Simulation summary

DFT (PBEsol) gives ScF3 [R-3c] a mean high-frequency relative permittivity of 2.256, a directionally averaged long-wavelength refractive index of 1.502 and a Δn (n_e − n_o) of 0.000. As measured, ScF3 (Pm-3m) has a refractive index of 1.401 (at 589 nm).
DFT (PBE) gives Al4PAs3 [Pmm2] a mean high-frequency relative permittivity of 9.202 and a directionally averaged long-wavelength refractive index of 3.033.
DFT (PBEsol) predicts that zinc blende AlN has a mean high-frequency relative permittivity of 4.681, a directionally averaged long-wavelength refractive index of 2.163 and a Δn (n_e − n_o) of 0.000. In experiments on AlN (F-43m), the electronic permittivity is 4.2 (zinc blende). In experiments on AlN (P63mc), the refractive index is 2.1.
DFT (PBE) predicts that SnMgO2 [P21/m] has a mean high-frequency relative permittivity of 4.784 and a directionally averaged long-wavelength refractive index of 2.187.
DFT (PBE) gives SnTiZrSiO8 [I-4m2] a mean high-frequency relative permittivity of 5.427, a directionally averaged long-wavelength refractive index of 2.330 and a Δn (n_e − n_o) of 0.140.
DFT (PBEsol) predicts that NaNO2 [Imm2] has a mean high-frequency relative permittivity of 2.281 and a directionally averaged long-wavelength refractive index of 1.510. Experimentally, it has a refractive index of 1.425 (orthorhombic, single crystal, middle principal value).
DFT (PBE) predicts that SnHfSi2O8 [I-4m2] has a mean high-frequency relative permittivity of 3.982, a directionally averaged long-wavelength refractive index of 1.995 and a Δn (n_e − n_o) of 0.037.
DFT (PBEsol) predicts that SnTl2Cl6 [Fm-3m] has a mean high-frequency relative permittivity of 4.055, a directionally averaged long-wavelength refractive index of 2.014 and a Δn (n_e − n_o) of 0.000. Experiment gives it a refractive index of 1.886 (powder, at 589 nm, grain immersion in white light).